At the GGA-PBEsol level, a sheet of MgFeClBr3 shows a calculated band gap of 0.0 eV.
At the GGA-PBE level, TiNbCo4Al2 (R-3m) shows a ρ of 6.956 g/cm^3, an average nearest-neighbor distance of 2.536 angstrom, a lattice parameter a of 4.172 angstrom, a unit cell dimension c of 20.45 angstrom and a Co-site bond length averaged over the 8 nearest neighbours of 2.555 angstrom.
At the GW (G0W0 from PBE) level, CaMgGe (F-43m) (-2% biaxial strain in the (111) plane) shows a calculated band gap of 1.0 eV.
According to r²SCAN, Al7P3As2Sb2 (R3m) has a lattice parameter a of 4.048 angstrom, a unit cell dimension c of 69.72 angstrom, a ρ of 3.399 g/cm^3, an average nearest-neighbor distance of 2.437 angstrom, a min. P–1NN distance of 2.368 angstrom and a longest P bond length in the first coordination shell of 2.444 angstrom.
According to optB88-vdW, InCu3O2 (Pmma) has an E_form of -0.5 eV/atom.
At the HSE06@PBE level, In8Te3Se3S2 (Pm) shows a calculated minimum vertical band gap of 0.830 eV.
At the PW91 level, AgPO3 (Fd-3m) shows a calculated band gap of 0.6 eV.
According to PET-OMAD-S+D3(BJ) (machine-learned potential), In3GaTe2Se2 (P3m1) has a modulus of rigidity (Hill average) of 17.04 GPa, a VRH-averaged elastic modulus E of 43.64 GPa, a C11 of 64.01 GPa, a C12 of 24.70 GPa, a C13 of 18.04 GPa and a C33 of 51.72 GPa.
According to GGA-PBE, Li2TaNbO6 (R-3) (biaxially strained by +3.6% in the (0001) plane) has a lattice parameter a of 5.398 angstrom, a unit cell dimension c of 13.53 angstrom, a ρ of 5.601 g/cm^3, an average nearest-neighbor distance of 2.033 angstrom, a min. O–1NN distance of 2.008 angstrom and a longest O bond length in the first coordination shell of 2.133 angstrom.
At the GFN1-xTB (tight binding) level, PbSi5C6 (P3m1) (remark: without LO-TO splitting) shows a maximum zone-center phonon frequency (no LO-TO splitting) of 882 cm-1.
According to LAK, BaSi2 (I41/amd) has a density of electronic states g(E) within roughly 0.2 eV on either side of the Fermi level of 0.312 states/eV per atom.
According to r²SCAN, CsCu2Br3 (Cmcm) has a volume of 30 Å³ per atom. In experiments on it, the volume is 29.52 Å³/atom (diffraction).
According to MACE-MPA-0 (machine-learned potential), Li2PbO2 (C2/c) has a bulk elastic modulus of 41 GPa.
At the GGA-PBEsol level, AlInAsSb (Pmm2) (on the lattice of AlInPSb) shows a calculated minimum vertical band gap of 0.342 eV.
According to GGA-PBE, Pb2HfTiO6 (Pmm2) has an E_form of -2.5 eV/atom.
At the SevenNet-l3i5+D3(BJ) (machine-learned potential) level, LiBiCl4 (C2/m) shows an E_form of -1.4 eV/atom.
According to GFN1-xTB (tight binding), 1T-NbSe2 (biaxially strained by -0.5% in the (0001) plane) has a calculated band gap of 0.0 eV. In experiments on unstrained NbSe2 (P63/mmc), the band gap is 0 eV (a metal, no gap).
According to GGA-PBEsol, hcp Mg (P63/mmc) has a density of electronic states g(E) within roughly 0.2 eV on either side of the Fermi level of 0.436 states/eV per atom and a melting temperature T_m of 938.5 K. Experiment gives it a melting point of 923 K (99.8% Mg).
At the DFT-LDA level, AsSbSe2Te (P2/m) shows a volume of 26 Å³ per atom.
At the DFT-LDA level, TiMoS4 (P-6m2) (remark: doubtful: it includes the strain energy of another functional's geometry) shows an E_form of -1.2 eV/atom.
At the GGA-PBE level, La3Ti2N3O4 (I-4m2) shows a lattice parameter a of 3.946 angstrom, a unit cell dimension c of 20.78 angstrom, a ρ of 6.346 g/cm^3, an average nearest-neighbor distance of 2.156 angstrom, a min. Ti–1NN distance of 1.930 angstrom and a longest Ti bond length in the first coordination shell of 1.990 angstrom.
At the GGA-PBE level, PbTiO3 (Amm2) (biaxially strained by -2% in the (001) plane) shows a lattice parameter a of 3.830 angstrom, a unit-cell parameter b of 5.578 angstrom, a unit cell dimension c of 5.939 angstrom, a ρ of 7.934 g/cm^3, an average nearest-neighbor distance of 1.981 angstrom and a min. Ti–1NN distance of 1.827 angstrom. In experiments on unstrained PbTiO3 (macedonite, tetragonal, P4mm), the density is 7.82 g/cm³ (natural mineral).
According to GGA-PBE, α-WO3 (P4/ncc) has a volume of 14 Å³ per atom. Experimentally, it has a volume of 13.74 Å³/atom (diffraction).
According to GGA-PBEsol, PtPd2NiSi4 (Pm) (biaxially strained by -2% in the (001) plane) has a density of electronic states g(E) within roughly 0.2 eV on either side of the Fermi level of 0.301 states/eV per atom.